{"formula": "WGa", "sg": "Cmcm, #63", "xc": "PBEsol", "mean atomic volume [Å^3/atom]": 15.0}
{"formula": "CaWO4", "sg": "I41/a, #88", "case": "-3% uniaxial strain along [001]", "xc": "SevenNet-l3i5 (machine-learned potential)", "remark": "without LO-TO splitting", "top zone-centre optical mode [cm^-1]": 851, "experiment": "unstrained CaWO4 (I41/a): highest zone-centre phonon 911 cm⁻¹ (room-temperature Raman scattering)"}
{"formula": "YCu2Ga3", "sg": "P6/mmm", "xc": "r2SCAN", "near-Fermi-level density of states (DOS, window half-width ≈ 0.2 eV) [states/eV per atom]": 0.251, "Drude ħω_p (rms average over x, y and z) [eV]": 5.159, "in-plane Drude plasma frequency [eV]": 5.213, "ħω_p,c [eV]": 5.051, "⟨ρλ⟩ (orientational average) [10⁻¹⁶ Ω m²]": 15.06, "in-plane ρ0 × λ (⊥ c) [10⁻¹⁶ Ω m²]": 14.56}
{"formula": "IrPd2NiGe2", "sg": "P-4m2, #115", "xc": "AM05", "remark": "doubtful: it includes the strain energy of another functional's geometry", "E_f [eV/atom]": -0.42}
{"formula": "SrRhGa", "sg": "P4/nmm, #129", "case": "+1.5% biaxial strain in the (001) plane", "xc": "PBEsol", "mean atomic volume [Å^3/atom]": 23.5}
{"formula": "TlPd5As", "sg": "P4/mmm, #123", "xc": "PBEsol", "remark": "without LO-TO splitting", "top zone-centre optical mode [cm^-1]": 239}
{"formula": "Ba3PtAu2Sb3", "sg": "R32, #155", "xc": "PBEsol", "elastic constant C33 [GPa]": 70.72, "elastic constant C44 [GPa]": 22.39, "νH": 0.302, "longitudinal wave velocity of the polycrystalline aggregate [km/s]": 3.262, "polycrystalline transverse sound velocity [km/s]": 1.736, "θD from elastic constants [K]": 186.2}
{"formula": "TiCoSb", "sg": "P4/nmm, #129", "xc": "HSE06", "incompressibility [GPa]": 156}
{"formula": "Cd2Pb2S3Te", "sg": "R3m, #160", "xc": "GW (G0W0 from r²SCAN)", "calculated direct band gap [eV]": 1.644}
{"formula": "ordered WGe0.5Si1.5", "sg": "Amm2, #38", "xc": "PBEsol", "bulk resistivity at room temperature [μΩ·cm]": 14.7}
{"formula": "CaMg2As2", "sg": "P-3m1, #164", "case": "on the lattice of CaMg2P2", "xc": "DD-PBE0", "calculated direct band gap [eV]": 2.707}
{"formula": "ScAgTe2", "sg": "P-4m2", "xc": "BEEF-vdW", "remark": "doubtful: it relaxed to a cell whose proportions differ from the given one's by over 8%", "E_f [eV/atom]": -0.75}
{"formula": "MgY2ScN", "sg": "P4/mmm", "xc": "BLYP", "frequency of the lowest Γ-point optical mode (negative values denote imaginary frequencies) [cm^-1]": 109.6}
{"formula": "Sr2TiPbO6", "sg": "Fm-3m, #225", "xc": "r2SCAN", "remark": "without LO-TO splitting", "top zone-centre optical mode [cm^-1]": 807}
{"formula": "Nb2Mo3", "sg": "R-3m, #166", "xc": "r²SCAN+SOC", "mean atomic volume [Å^3/atom]": 16.5}
{"formula": "HfZrSe2Te2", "sg": "C2/m, #12", "case": "-0.8% biaxial strain in the (100) plane", "xc": "rVV10", "near-Fermi-level density of states (DOS, window half-width ≈ 0.2 eV) [states/eV per atom]": 0.180, "energy relative to the unstrained structure [meV per atom]": 1.101, "average in-plane stress (tensile positive) [GPa]": -0.750}